Calculated properties

formula  space group  system  functional  remark  result
ordered Hf₀.₅Zr₀.₅PdAu₂(212̄) surface  #13  -  DFT-r2SCAN  -  electron work function 4.6 eV
BaBiBrI₂Sr₂  #123  -  DFT-r2SCAN  -  calculated band gap E_g 1.1 eV
WTc2Si  P4/mmm  -  DFT-r2SCAN  -  magnetization M 0.0 Bohr magnetons per atom
BaNb₂O₄  #57  -  DFT-r2SCAN  -  ΔE_f -2.8 eV atom⁻¹
Y9Hf10N20  P-3m1  substrate: Si(111)  DFT-r2SCAN  -  lattice mismatch strain with Si(111) at the best simple match 15.0 %; lattice mismatch strain on Si(111) (best symmetry-preserving match) 0.4 %; ε_misfit for the best simple lattice match to Si(111) without symmetry breaking 15.0 %; minimum coincidence cell area A_min on Si(111) (misfit ≤ 2%) 39 Å²
CoNi8Ga3  C2/m  -  DFT-r2SCAN  -  bulk modulus B_0 198 GPa
Ti11Ge4N18  C2/m  -  DFT-r2SCAN  -  V/N 11 Å³ per atom
Hf₃Y₂(100) surface  #63  -  DFT-r2SCAN  -  surface energy σ 0.7 J m⁻²
Mn3Nb8O16  Pmna  neutral O vacancy  DFT-r2SCAN  -  M_tot(with vacancy) − M_tot(pristine) -0.20 μB
delafossite CuAlO2  R-3m  (01-12) surface  DFT-r2SCAN  -  surface energy σ 1.1 J m⁻²
F₃₀MoO₆Te₆  #2  -  r²SCAN+rVV10  -  V/N 13 Å³ per atom
Ag₄MoO₅  #82  element: O  r²SCAN+U  -  O vacancy formation energy E_vac at the surface 0.56 eV
AlF₆Nd  #148  -  DFT-r2SCAN  -  ΔE_f -4.1 eV atom⁻¹
ordered InSb₀.₂₅As₀.₇₅(010) surface  #31  -  r²SCAN+rVV10  -  IP 4.9 eV
Cs₂H₆LuRb  #225  -  an estimate of Ce³⁺'s light (PBEsol ΔSCF and a learned potential's force constants, scaled to measurement)  -  predicted energy of the 5d–4f luminescence of Ce³⁺ 1.99 eV
PdScSn  #190  -  DFT-r2SCAN  -  magnetization M 0.0 Bohr magnetons per atom
BaHfTe₂(202̄3) surface  #194  -  r²SCAN+rVV10  perhaps lowered by a distortion  surface energy σ 0.5 J m⁻²
AlAu₂Hf  #225  -  DFT-r2SCAN  -  ΔE_f -0.5 eV atom⁻¹
AgCdMgSe₄Tl  #112  -  DFT-r2SCAN  -  V/N 28 Å³ per atom
Ta3C2Sb2  R-3m  -  DFT-r2SCAN  -  ΔE_f -0.4 eV atom⁻¹
CuSe₂Y  #156  -  DD-RSH-CAM with spin-orbit coupling  -  calculated DD-RSH-CAM minimum direct gap minus fundamental gap 0.68 eV
La₂S₂Te  #164  -  r²SCAN+rVV10  -  V/N 30 Å³ per atom
Ag₃Ge₂P₆Si₃  #217  -  DFT-r2SCAN  -  magnetization M 0.0 Bohr magnetons per atom
γ-N₃Nb₄  #139  -  DFT-r2SCAN  -  ΔE_f -1.1 eV atom⁻¹
CaClMgP  #186  -  DFT-HSE06  -  V/N 25 Å³ per atom
Ba4Ru6O19  I23  -  SCAN  -  ΔE_f -1.8 eV atom⁻¹
AsPd₃(011) surface  #62  -  RPBE  -  E_ads(H) from RPBE -0.17 eV
C₆CeTh₂  #15  -  DFT-r2SCAN  the magnetic order is undecided  largest local moment 0.44 μB; magnetisation μ_0M 0.05 T; magnitude of the spin polarisation P at the Fermi energy 25 %; energy of the lowest non-ferromagnetic order relative to the ferromagnetic state 1 meV per magnetic atom
Gd3Lu4ScH8O8  P-4  -  DFT-HSE06  -  calculated band gap E_g 4.2 eV
AgAs₂O₆  #12  -  DFT-r2SCAN  -  ΔE_f -1.0 eV atom⁻¹
AlB₄Hf₃  #187  -  DFT-r2SCAN  -  bulk modulus B_0 190 GPa
Sc2O2(SeO3)  P21/c  -  DFT-r2SCAN  -  bulk modulus B_0 94 GPa